crystal & symmetry & system & theory & remark & result & measured \\
\hline
CoCu$_{5}$Ni$_{2}$ & I4/mmm & - & SevenNet-l3i5 (machine-learned potential) & - & lowest zone-center optical phonon frequency (negative if imaginary) 125.2 cm-1 & - \\
TaRuCoGa & F-43m & -1% biaxial strain in the (111) plane & GGA-PBEsol & - & μ$_{orb}$ of the most magnetic element 0.036 μ_B; E$_{strain}$ 3.876 meV atom⁻¹; ⟨σ$_{∥}$⟩ (tension positive) -4.288 GPa & - \\
CoNiAl$_{2}$ & P4/mmm & - & LDA & - & mean density of states in a window of roughly ±0.2 eV centred on E$_{F}$ 0.546 states/eV per atom; mean carrier speed at the Fermi energy 3.896 10⁵ m/s & - \\
AlRu$_{7}$ & Fm$\bar{3}$m & - & r²SCAN & - & volume 13.6 Å³ per atom & - \\
W2Ni & I4/mcm & - & r²SCAN & - & ΔH$_{f}$ 0.12 eV per atom & - \\
CoPt2Al5 & I4/mmm & - & EAM (force field) & - & lowest zone-center optical phonon frequency (negative if imaginary) 90.31 cm-1 & - \\
TiAu4 & Pnma & - & EAM (force field) & - & B$_{0}$ 149 GPa & - \\
V$_{2}$MoO$_{8}$ & Cmm2 & - & r²SCAN & doubtful & c-axis lattice parameter 4.074 Å; shortest Mo–neighbor distance in the first coordination shell 1.701 Å & a = 3.62, b = 19.4, c = 4.13 Å (diffraction, on the paper's own axes) \\
Fe$_{4}$Co$_{4}$PtNi & Amm2 & pressurized to 15 GPa & PBEsol+SOC & - & net magnetic moment μ 1.54 μB/atom & - \\
RuRh3Co2 & P3m1 & - & GGA-PBEsol & - & ΔH$_{f}$ 0.09 eV per atom & - \\
Cr$_{3}$FeCo$_{4}$ & I4/mmm & under biaxial strain of +1.5% in the (001) plane & r²SCAN & doubtful & mean density of states in a window of roughly ±0.4 eV centred on E$_{F}$ 0.925 states/eV per atom; maximum spin magnetic moment on a single atom 2.734 μ_B & - \\
CaIn$_{2}$Sb & P4/mmm & pressurized to 4.5 GPa & HISS & - & volume 24.7 Å³ per atom & - \\
CrPt & P4/mmm & - & mBEEF & - & mean density of states in a window of roughly ±0.4 eV centred on E$_{F}$ 0.988 states/eV per atom; maximum spin magnetic moment on a single atom 2.843 μ_B & CrPt (CuAu (L1_0) type, P4/mmm): ordered moment 2.24 μB (for Cr, 298 K, neutron diffraction) \\
Sr4AuCd3 & Pmm2 & - & HSE12 & - & mean density of states in a window of roughly ±0.2 eV centred on E$_{F}$ 0.634 states/eV per atom & - \\
W$_{2}$FeB$_{2}$ & P4/mbm & +0.5% uniaxial deformation along [001] & mBEEF & - & mean density of states in a window of roughly ±0.2 eV centred on E$_{F}$ 0.403 states/eV per atom; DOS spin polarization near E$_{F}$ -17.76 %; maximum spin magnetic moment on a single atom 1.865 μ_B & - \\
C$_{6}$F$_{4}$I$_{2}$ & P2$_{1}$/c & - & rVV10 & - & volume 17.2 Å³ per atom & volume 17.39 Å³/atom (180 K, diffraction) \\